First-principles data

r2SCAN gives PuNi$_4$ in C2/m, No. 12 a bulk modulus K of 153 GPa.
r2SCAN predicts that MnSn in P6/mmm, No. 191 has a net spin moment of 0.0 Bohr magnetons per atom.
Boltzmann transport at a constant relaxation time (r2SCAN's bands fitted to HSE06's, with spin-orbit coupling) gives ZnCN2 in I-42d (temperature: 600, bands: hse06, doping: 19) a Seebeck coefficient at 600 K and an electron concentration of 10¹⁹ cm⁻³ in the constant relaxation time approximation of -355 uV/K, a conductivity effective mass m*$_c$ for 10¹⁹ cm⁻³ n-type doping at 600 K of 0.82 m_0, a N$_v$*K* (n-type, 10¹⁹ cm⁻³, 600 K) of 0.9, a doping-optimized n-type power factor at 600 K for a 10 fs scattering time of 10.1 μW/(cm K²), a best-axis power factor S²σ at optimal electron doping at 600 K for a relaxation time of 10 fs of 10.3 μW/(cm K²) and a ratio of the maximum n-type power factor along the best axis to the worst-axis power factor at the same carrier concentration and 600 K of 1.0.
r2SCAN+rVV10 predicts that Y4Bi3Te in I4/mmm has a bulk resistivity times mean free path, ρ$_{0λ}$ of 31.7 10⁻¹⁶ Ω m², a ρ × λ (best axis) of 30.5 10⁻¹⁶ Ω m², a ρ$_{0λ}$ along the worst transport axis of 34.6 10⁻¹⁶ Ω m² and a spin polarization of the current (negative for minority spin) of 0.00 %.
r2SCAN gives CsLi$_2$BS$_3$ in Pnma, No. 62 a bulk modulus K of 24 GPa.
an independent-particle absorption spectrum (r2SCAN, shifted to HSE06's gap) gives Cd$_2$TeS in P3m1, No. 156 a calculated absorption onset relative to the band gap of 0.12 eV, a birefringence (λ = 589 nm) of 0.171 and a real part of the complex refractive index at 589 nm of 2.66.
HSE06 with spin-orbit coupling where it matters, at 300 K gives AgIn$_2$AsTe$_2$ in I-4m2, No. 119 a m*$_{DOS}$,e (HSE06) of 0.05 m_0.
r2SCAN+rVV10 predicts that Sr$_4$Se$_3$S in R-3m, No. 166 has a r2SCAN-BTE κ$_l$ ∥ a at room temperature of 9.08 W/(m K), a lattice thermal cond. κ$_{latt}$ ∥ b (T = 300 K, r2SCAN, Boltzmann eq.) of 9.08 W/(m K), a κ$_L$ along c at room temperature (r2SCAN-BTE) of 8.32 W/(m K), a phonon mean-free-path at a normalised accumulated thermal conductivity of 0.5 at room temperature (Peierls–Boltzmann equation, r²SCAN) of 33.0 nm, a Tr(κ$_L$)/3 of the isotopically pure material at room temperature (BTE, r2SCAN functional) of 9.08 W/(m K) and a four-phonon scattering rate of heat-carrying phonons normalized to their total rate at room temperature (Boltzmann equation, r2SCAN functional) of 12.0 %.
evGW0 from r2SCAN gives Si2BP in I-42d a minimum direct band gap (evGW0) of 1.12 eV.
r2SCAN gives CaYO(BO$_3$) in Pnma, No. 62 a high-frequency dielectric constant ε$_∞$ (r2SCAN) of 3.14.
r2SCAN predicts that Sr$_9$Pb$_3$N$_2$ in P-3m1, No. 164 has a ρ$_{calc}$ of 5.37 g cm⁻³, an energy above the convex hull of competing phases of -23 meV atom⁻¹, an E$_{coh}$ of 3.21 eV atom⁻¹ and a density of states at the Fermi energy of 0.47 per eV per atom.
r2SCAN predicts that SrY$_2$Se$_4$ in Pnma, No. 62 has a largest principal value of the r2SCAN BTE lattice thermal conductivity tensor at room temperature of 2.91 W/(m K).
r2SCAN+rVV10 gives FeSbS in P2$_1$/c, No. 14 a bulk modulus K of 134 GPa.
time-dependent r2SCAN gives Ru$_3$IrO$_8$ in Immm, No. 71 an energy loss at the strongest EEL peak by time-dependent density functional theory of 31.8 eV.
r2SCAN+rVV10 gives Th$_2$Cu$_2$Sn in P4/mbm, No. 127 a plasma frequency anisotropy ω$_p$,mid/ω$_p$,max along the principal axes of 1, a solar absorption efficiency of a flat surface of 37 %, a light transmittance τ$_v$ of a layer of thickness 200 nm under daylight illumination of 0.00 %, a localised surface plasmon Q factor (−ε$_1$/ε$_2$) for 555 nm light of 0.42, a reflectance at 555 nm of 62 % and a reflectivity difference ΔR between polarisations at λ = 555 nm of 6 points.
r2SCAN predicts that TiPtGa in P6$_3$/mmc, No. 194 has a ρ$_{calc}$ of 11.32 g cm⁻³, an energy above the convex hull of competing phases of 17 meV atom⁻¹, an E$_{coh}$ of 5.28 eV atom⁻¹ and a density of states at the Fermi energy of 0.43 per eV per atom.
r2SCAN+rVV10 predicts that shandite-type Ni$_3$Sn$_2$S$_2$ in R-3m, No. 166 has a mean atomic volume of 16 Å³ per atom. In experiments on it, the volume is 16.25 Å³/atom (diffraction).
r2SCAN predicts that Sc$_2$TiO$_5$ in Cmc2$_1$, No. 36 has a calculated band gap of 3.7 eV.
AMSET without the carriers' screening of phonons (r2SCAN's bands fitted to HSE06's, with spin-orbit coupling) predicts that CaIn$_2$P$_2$ in P6$_3$/mmc, No. 194 (temperature: 600, bands: hse06, carriers: holes, doping: 19) has a μ$_h$ (AMSET, 600 K) of 86 cm² V⁻¹ s⁻¹, a second-best-axis μ$_p$ at 600 K computed with AMSET of 30 cm² V⁻¹ s⁻¹, a fraction of hole scattering due to polar phonons in the pure crystal at 600 K of 96 %, a 1/τ$_{POP}$ (holes, pure crystal, 600 K) of 78.2 per ps, a hole drift mobility μ computed using AMSET at a carrier density of 10¹⁹ cm⁻³ and 600 K of 69 cm² V⁻¹ s⁻¹ and an AMSET-predicted p-type electrical conductivity at a carrier density of 10¹⁹ cm⁻³ and T = 600 K of 110 S/cm.
Boltzmann equation in the hybrid HSE06 predicts that BeZnGe2As4 in I-42m has a HSE06 BTE fraction of phonon thermal conductivity arising from intermode tunneling at room temperature of 0.27 % and a mean frequency-normalised phonon linewidth at room temperature from HSE06 Boltzmann transport of 0.38 %.
r2SCAN predicts that SrMg$_2$Pd in Cmcm, No. 63 has a ΔH$_f$ of -0.4 eV atom⁻¹.
perturbation theory (r2SCAN) predicts that Ge$_2$SiSe$_6$ in C2/c, No. 15 has a clamped-ion permittivity ε$_∞$ used for AMSET transport calculations of 7.0.
r2SCAN gives Sc$_2$BiSe in P-6m2, No. 187 a mean atomic volume of 24 Å³ per atom.
HSE06+D3 gives Li$_2$PtO$_2$ in Immm, No. 71 a net spin moment of 0.0 Bohr magnetons per atom.